Calculated properties

Calculations on rhombohedral GaIn6N7 (R3) with DFT (PBEsol) (remark: doubtful: it includes the strain energy of another functional's geometry) yield a formation energy of -0.2 eV per atom. Calculations on rutile O2Sn ([110] axis strained uniaxially by +1.6%) with HISS yield a computed direct gap Eg,dir of 4.282 eV, a strain energy of 3.597 meV atom⁻¹ and a uniaxial tensile stress (negative in compression) of 6.163 GPa. In experiments on unstrained O2Sn (tetragonal, P42/mnm), the band gap is 3.6 eV. Calculations on Pd2Cu2Sn (C2/m) (+3% biaxial strain in the (001) plane) with r2SCAN meta-GGA (remark: doubtful: two programs disagree under PBEsol) yield a min. Pd–1NN distance of 2.676 angstrom. With rigid-ion Morse (force field), we obtain for rhombohedral Al2O6SnSr (R32) an average volume per atom of 11 A^3/atom. Calculations on V4Fe7RhSi4 (P-43m) with MS-PBEl yield a total magnetic moment per atom of 0.3 μ_B/atom. Calculations on tetragonal AlGaO2Sr6 (I4/mmm) with BEEF-vdW yield a computed bandgap of 0.0 eV. With PET-MAD-S 1.6 (machine-learned potential), we obtain for trigonal CGe5Sn6 (P3m1) an elastic stiffness constant C44 of 22.38 GPa, a Poisson's ratio (Hill) of 0.295, a calculated Vickers hardness (empirical relation) of 3.666 GPa, an aggregate compressional wave velocity VP of 3.852 km/s, a vt (polycrystal) of 2.076 km/s and a Debye temperature ΘD from the average sound velocity of 230.8 K. With HSE06 hybrid DFT, we obtain for LaBi (P4/mmm) (at 6 GPa) (remark: doubtful) a mean magnitude of the group velocity on the Fermi surface of 2.829 10⁵ m/s. With LAK, we obtain for Cs2AgBr7 (I4/mmm) an electron band mass of 0.25 m₀. Calculations on Fe3Si (Fm-3m) with rVV10 yield a total magnetic moment per atom of 1.2 μ_B/atom. Experimentally, it has a saturation moment per atom of 1.2 μB (saturation magnetization). Calculations on LaYAl2 (Amm2) with HSE06 hybrid DFT (remark: doubtful: it includes the strain energy of another functional's geometry) yield a formation energy of -0.4 eV per atom. Calculations on tetragonal Ag3Ti (P4/nmm) with EAM (force field) yield a bulk elastic modulus of 99 GPa.